We ran ωB97M-V without VV10//ωB97X-D3(BJ) on gaseous Pd(CO)4 (name: tetracarbonylpalladium) (remark: not checked against measurements) and found that its static electronic polarizability (α_xx + α_yy + α_zz)/3 is 13.7 Å3.

When body-centered cubic metallic lithium (structure optimized with r2SCAN) is calculated with PBEsol + Boltzmann transport with a constant relaxation time (remark: the same calculation in r2SCAN missed its lab check on Hall coefficients for a constant mean free path), the low-field ordinary Hall constant at 295 K (positive if hole-like) is -1.26 ×10⁻¹⁰ m³/C.

We ran r2SCAN on an O atom (bonded to 2 In and 2 Ga; 3.06 Å from the defect) at an O vacancy holding one H (charge -1; as H on metal; the missing O was bonded to 1 In and 2 Ga; nearest metals In at 1.5 Å, Ga at 1.7 Å, Ga at 2.7 Å, Ga at 3.5 Å and In at 3.7 Å) in amorphous In-Ga oxide (In:Ga = 1:1) (remark: such values missed their lab check; a learned potential made the glass; metals trap two of the electrons, and in HSE06 such forms are almost never as stable as charge +1) and found that its C_Q (e²qQ/h) of ¹⁷O is -2.55 MHz and its EFG asymmetry parameter η is 0.75.

When the reaction O-MoCl4* + N2H4 → O-MoCl3(NHNH2)* + HCl (co-reactant's ligand exchange; following O-H* + MoCl5 → O-MoCl4* + HCl; the grafted Mo is bonded to one O of the surface) on α-cristobalite SiO2(101) with 4.9 single silanols per nm² (1.63 nm² cell) is calculated with transition-state theory on HSE06-D3(BJ)//r2SCAN+rVV10 with a ωB97M-V cluster correction (remark: r2SCAN+rVV10 missed its lab check on barriers; a lower path may exist), the common logarithm of the barrier-crossing frequency per free site, in s⁻¹, from the gas at 1 Torr and 400 °C is 0.5, the base-10 logarithm of the rate constant (s⁻¹) at 100 °C, with the adsorbed state as the initial state is -7.4, the base-10 logarithm of the rate constant (s⁻¹) at 200 °C, with the adsorbed state as the initial state is -3.2, the base-10 logarithm of the rate constant (s⁻¹) at 300 °C, with the adsorbed state as the initial state is -0.5 and the base-10 logarithm of the rate constant (s⁻¹) at 400 °C, with the adsorbed state as the initial state is 1.4.

We ran r2SCAN on r2SCAN+rVV10 geometries on the reaction Si-C + NH3 → Si-NH2 + H-C of one molecule with one Si-C bond in amorphous SiOCN containing 11 atomic percent hydrogen (modeled as Si40O40N18C10H14) (at one 1.89 Å bond picked for a low transition state, with the attacked Si bonded to 2 O, 1 N and 1 C, and the leaving C to 2 H and 2 Si at angles of 101°, 111° and 118° to the bond) (remark: barely checked against measurements; the glass is a bond-switching model; probably about 0.2 eV too low, to judge by coupled cluster on molecules) and found that its E_TS (vs. free gas + empty glass) is 1.34 eV and its activation barrier ΔE‡ referenced to the molecule's most stable precursor state at the bond is 1.27 eV.

We ran r2SCAN with HSE06 band edges on interstitial C in α-Al2O3 (R-3c) (remark: a lower state may be missing; the host's gap may be too narrow) and found that its (+2/0) defect level above the top of the valence band is 4.56 eV, its (+2/0) defect level below the bottom of the conduction band is 3.55 eV, its (0/-1) defect level above the top of the valence band is 4.88 eV, its (0/-1) defect level below the bottom of the conduction band is 3.23 eV, its (-1/-2) defect level above the top of the valence band is 5.61 eV and its (-1/-2) defect level below the bottom of the conduction band is 2.50 eV.

When a beryllium dopant on a carbon site in 4H-silicon carbide (at a cubic (k) C lattice site, total spin moment 0 μB in the +4 charge state and 1 μB in the +3 charge state) is calculated with HSE06 (remark: it has rearranged away from the named sites; an unsure charge correction), the ΔQ (+4/+3) is 1.50 amu^½ Å and the largest atomic displacement between the +4 and +3 charge states is 0.17 angstrom.

We ran ωB97M-V/SMD//B3LYP-D4 on Si(CH3)(OH)2–OSiH3 + H2PO4⁻(aq) (Si–O cleavage, low-k SiCOH cluster model) (3 extra explicit H2O, [etchant] = 1 M, associative pathway) (remark: this method missed its lab check) and found that its free energy of activation ΔG_act (25 °C, max. rise from reactants or any prior minimum) is 72.9 kJ mol⁻¹, its log10(k_Eyring/s⁻¹) per bond at 25 °C with 1 mol/L etchant is 0.0 and its log k_2 (Eyring, per bond, k_2 in M⁻¹ s⁻¹, 25 °C, infinite dilution) is 0.0.

When the first intermediate in the wet etching of silicon nitride by NH2O⁻(aq), modeled as Si-N bond breaking in the Si(NH2)3-NHSiH3 cluster (3 further explicit waters, etchant at 1 mol/L, associative path; at this point: adduct) is calculated with B3LYP-D4/C-PCM, the silicon–nitrogen separation along the bond to the leaving group is 1.778 angstrom, the interatomic distance between Si and O in the new bond is 1.830 angstrom and the angle of the new bond relative to the bond to the leaving group is 82 degrees.

We ran DD-r2SCAN on a vacancy of O in monoclinic ZrO2 (P21/c) (on the O site with 4 Zr neighbours at a mean 2.21 Å, net spin 1 μB at charge +1 and 0 μB at charge 0, in a metastable form at charge +1) (remark: such values missed their lab check) and found that its relaxation energy in charge state +1, from the equilibrium geometry of charge state 0 is 0.91 eV, its HR factor, q = +1, starting at the q = 0 geometry is 21, its effective phonon frequency ħΩ for charge state +1 in the +1/0 configuration coordinate diagram is 36 meV, its relaxation energy in charge state 0, from the equilibrium geometry of charge state +1 is 0.90 eV, its HR factor, q = 0, starting at the q = +1 geometry is 20 and its effective phonon frequency ħΩ for charge state 0 in the +1/0 configuration coordinate diagram is 36 meV.

When the gas-phase reaction SiH3(NMe2) + H2O → SiH2(NMe2)(OH) + H2 is calculated with PBE0-D3(BJ), the size of the imaginary frequency along the reaction coordinate at the transition state is 1180 cm⁻¹, the O-H distance of the breaking bond at the TS is 1.134 angstrom, the Si-H distance of the breaking bond at the TS is 1.755 angstrom, the H···H separation in the TS geometry for the nascent bond is 1.124 angstrom and the Si···O separation in the TS structure for the nascent bond is 1.884 angstrom.

When an ordered monolayer of the thiol C18H38S (R-SH → RS* + H*, R = octadecyl, H* on a surface anion) on bare AlN(10-10) (3.24 molecules per nm², 1 per cell) is calculated with rev-vdW-DF2 (remark: this kind of calculation missed its lab check; such tilts were far too large), the inclination of the molecular tails to the surface normal is 52 degrees.

We ran HSE06 on r2SCAN+rVV10 geometries on cubic zinc-blende GaN with 25% of the cations substituted by Gd (zero stress, one Ga36Gd12N48 special quasirandom structure (SQS)) (remark: this method missed its lab check; 4f levels left out) and found that its calculated energy band gap (counting any defect levels) is 2.82 eV.

We ran DD-r2SCAN on an arsenic dopant on an oxygen site in zincite (zinc(II) oxide) (minimum-energy configuration at every charge state) (remark: not checked against measurements) and found that its minimum principal component of the elastic dipole tensor, charge state +1, Fermi level at the valence band maximum (positive for expansion) is 14.9 eV, its P_2 (principal elastic dipole components ordered P_1 ≤ P_2 ≤ P_3, positive = expansive), q = +1, E_F = E_VBM is 16.9 eV and its largest principal value of the elastic dipole tensor in charge state +1 with the Fermi level at the VBM (positive for lattice expansion) is 20.3 eV.

We ran PBEsol on HSE06 geometries on Y on Si's site in β-Si3N4 (P63/m) (charge 0, spin 1/2, about Cs symmetry, nucleus: N with 3 Si at 1.71 to 1.74 Å, 2.71 Å from the atom with the most spin, mean of 2 alike) and found that its ¹⁴N isotropic hyperfine coupling constant is 0.32 MHz, its b(¹⁴N) in A∥ = a + 2b is 1.92 MHz, its ¹⁴N nuclear quadrupole coupling constant is -2.02 MHz and its spin-up minus spin-down electron count in the atom's Voronoi cell is 0.033 electrons.

As measured, NiSi (Pnma) has a work function of 4.82 eV. When a (111)-oriented nickel monosilicide surface (Pnma) (outer planes as cut: Ni/Si/Ni/Ni at depths of 0.0/0.2/1.0/1.2 Å, axes: 5.2 × 3.4 × 5.6 Å) is calculated with RPBE//rev-vdW-DF2 (remark: not checked against measurements; the surface reconstructs far from this termination), the WF is 4.58 eV.

Experimentally, LuPt2Si2 (I4/mmm) has a = 4.095, c = 9.939 Å (diffraction). When lutetium platinum silicide (LuPt2Si2) (I4/mmm) is calculated with r2SCAN, the cell parameter a is 4.141 angstrom and the c is 9.752 angstrom.

We ran HSE06 on polar orthorhombic (Pca21) ZrO2 with La on 6.25% of the cation sites, Ce on 3.12% of the cation sites and compensating vacancies on 1.56% of the O sites (stress-free, one quasi-random Zr29La2CeO63 cell, single domain, axis 1 the long one and 3 along the polarization as counted from fluorite) (remark: not checked against measurements) and found that its elastic constant C11 is 307 GPa, its elastic constant C22 is 369 GPa, its elastic constant C33 is 373 GPa, its elastic constant C23 is 127 GPa, its elastic constant C13 is 97 GPa and its elastic constant C12 is 120 GPa.

When the etch step (*Si)3SiH + H2O(g) → (*Si)2SiH(OH) + *SiH (H2O breaking the Si-Si back bond) on Si(111), with one H on each top Si atom (1.15 nm² cell) is calculated with RPBE//r2SCAN+rVV10 (remark: not checked against measurements), the adsorption energy E_ads prior to reaction, with negative values for exothermic adsorption is 0.09 eV and the E(product) − E(separated reactants) is 0.64 eV.

When the reaction O-H* + InCl3 → O-InCl2* + HCl (first ligand exchange) on amorphous InGaZnO4 with a surface OH density of 6.9 nm⁻² (computational cell spanning 1.16 nm^2) is calculated with r2SCAN+rVV10 (remark: not checked against measurements; one patch of a glass that a learned potential made), the binding energy of the reactant to the surface (negative if bound) is -2.33 eV, the ΔE from infinitely separated reactants to infinitely separated products is -0.62 eV, the net energy change from isolated reactants to isolated products at the most favorable site examined is -0.90 eV, the pre-desorption reaction energy E_rxn (vs. separated reactants) is -1.05 eV and the desorption energy of the gas-phase product is 0.43 eV.

We ran rev-vdW-DF2 on the reaction Rh(C2H4)2(acac)* → Rh(CH3C(O)CHC(CH2)O)(C2H4)2* + H* on Rh(111) precovered with 23.5 B per nm² (1.57 nm² cell, acac: acetylacetonate) (remark: this method puts whole depositions too far uphill; an adsorbed state may be short-lived; the surface itself rearranges; the layer rearranges into a lower form than its reference; the layer has a lower arrangement that the search missed; the search may have missed a lower arrangement of the layer) and found that its reaction energy at infinite separation of the adsorbed species is -2.13 eV.

We ran scalar-relativistic Hartree-Fock on the isolated neutral O–Ba diatomic system (pair energy minus the sum of the isolated-atom energies, lowest state found) (remark: not checked against measurements) and found that its V(r = 0.5 Å) is 877.4 eV, its V(r = 0.6 Å) is 504.9 eV, its V(r = 0.7 Å) is 310.7 eV, its V(r = 0.8 Å) is 195.2 eV, its V(r = 0.9 Å) is 119.3 eV and its V(r = 1 Å) is 70.68 eV.

We ran ωB97M-V//ωB97X-D3(BJ) on the gas-phase dissociative ionization e⁻ + SiCl3(OiPr) → SiCl3⁺ + OiPr + 2 e⁻ (remark: not checked against measurements) and found that its 0 K thermochemical threshold energy is 12.90 eV.

When an isolated pair of neutral K and Tl atoms (lowest electronic state found, head-on collision, by centre-of-mass energy) is calculated with scalar-relativistic Hartree-Fock (remark: not checked against measurements; lacks spin-orbit coupling, which matters here), the minimum internuclear distance at a collision energy of 1 eV is 2.624 angstrom, the minimum internuclear distance at a collision energy of 3 eV is 2.248 angstrom, the minimum internuclear distance at a collision energy of 10 eV is 1.848 angstrom, the minimum internuclear distance at a collision energy of 30 eV is 1.502 angstrom and the minimum internuclear distance at a collision energy of 100 eV is 1.157 angstrom.